Simulation summary

Crystal; Space group; System; Functional; Average volume per atom [Å^3/atom]; experimental value
NaCl-type SnS; -; -; DFT-PBEsol; 23.7; volume 24.39 Å³/atom (diffraction)
Zr2WSiO8; R3m; +0.75% uniaxial deformation along [0001]; MACE-MPA-0 (machine-learned potential); 26.4; -
TaSbO5; Pm; +2.4% uniaxial deformation along [010]; MACE-MPA-0 (machine-learned potential); 14.5; -
SnSi6Ge7; C2; ε_biax = -1% in the (100) plane; GFN1-xTB (tight binding); 23.4; -